Calculated properties

We ran HSE on chalcopyrite CuInSe2 ([100], [001] shear strain component = +0.75%) and found that its calculated band-gap energy is 0.8 eV. Experiment gives unstrained CuInSe2 (chalcopyrite, I-42d) a band gap of 1.04 eV (300 K). When rutile (TiO2) ([001] axis strained uniaxially by -0.8%) is calculated with r2SCANh, the calculated band-gap energy is 3.0 eV. As measured, unstrained TiO2 (rutile, P42/mnm) has a band gap of 3.05 eV (crystalline). We ran GGA-PBE on NaBaHfBiO6 (F-43m) ([110] axis strained uniaxially by -0.75%) and found that its calculated band-gap energy is 1.2 eV. When MoSeTe (P63mc) (+1% biaxial strain in the (0001) plane, other dimensions held) is calculated with GW (G0W0@PBE), the calculated band-gap energy is 0.9 eV. When SrAl2TiO6 (P4/mmm) is calculated with HSE, the calculated band-gap energy is 1.3 eV. We ran HSE06@PBE on GaCl2 (Pnna) (+1.5% (001) biaxial strain) and found that its calculated band-gap energy is 4.7 eV. We ran HSEsol on YScAl2N4 (P2/m) ((001) in-plane biaxial strain of -1.5%, no out-of-plane cell relaxation) (remark: doubtful: the k-points may have missed a band edge, or a crossing of bands) and found that its calculated band-gap energy is 1.6 eV. We ran revPBE+SOC on WO3 (Pm-3m) and found that its calculated band-gap energy is 0.4 eV. Experimentally, WO3 (P21/c) has a band gap of 2.8 eV (approximate). We ran HSE06@PBE on CaZnAsI (R3m) and found that its calculated band-gap energy is 1.8 eV. When LiOsO3 (R-3c) is calculated with GGA-PBE, the calculated band-gap energy is 0.0 eV. When wurtzite BeS (P63mc) is calculated with GW (G0W0@PBE), the calculated band-gap energy is 5.1 eV. Experimentally, BeS (F-43m) has a band gap of 5.5 eV. We ran LAK on BaMn2As2 (I4/mmm) and found that its calculated band-gap energy is 0.4 eV. Experimentally, BaMn2As2 (I4/mmm) has a band gap of 0.86 eV (single crystal, infrared transmission). When LuScSi2O7 (C2) (+3% (001) biaxial strain) is calculated with HSE, the calculated band-gap energy is 6.4 eV. We ran WC on Cs2PdAs2 (Cmcm) and found that its calculated band-gap energy is 0.9 eV. We ran GGA-PBEsol on Mn3Cr3O8 (R-3m) (remark: not the ground state) and found that its calculated band-gap energy is 0.0 eV. We ran HSE on TaNb3P4 (Pmm2) and found that its calculated band-gap energy is 0.0 eV.